{"formula": "HfTi3O8", "sg": "Cmmm", "case": "+0.5% biaxial strain in the (001) plane", "xc": "LDA", "atomic volume [Å³/atom]": 10.7}
{"formula": "LiCoO2", "sg": "P4/mmm", "xc": "rSCAN", "atomic volume [Å³/atom]": 8.1, "lab value": "LiCoO2 (R-3m): volume 8.04 Å³/atom (298 K, diffraction)"}
{"formula": "PbZr2SiO8", "sg": "I-4m2", "case": "[001] axis strained uniaxially by +0.8%", "xc": "PET-MAD-S 1.6 (machine-learned potential)", "atomic volume [Å³/atom]": 12.5}
{"formula": "MnFeSSe", "sg": "R3m", "case": "-1.2% biaxial strain parallel to (10-10)", "xc": "PBEsol", "atomic volume [Å³/atom]": 14.2}
{"formula": "NiNbSi", "sg": "P4/nmm", "xc": "SevenNet-0 (machine-learned potential)", "atomic volume [Å³/atom]": 15.6}
{"formula": "Cd2STe", "sg": "P3m1", "case": "P3m1 order with 12% unlike pairs", "xc": "r2SCAN", "atomic volume [Å³/atom]": 30.1}
{"formula": "AlGa5N5P", "sg": "P3m1", "case": "at 4 gigapascals", "xc": "PET-OMAD-S (machine-learned potential)", "atomic volume [Å³/atom]": 12.1}
{"formula": "Zn3MgO4", "sg": "Pmm2", "case": "[100] axis strained uniaxially by -0.8%", "xc": "PBEsol", "atomic volume [Å³/atom]": 11.9}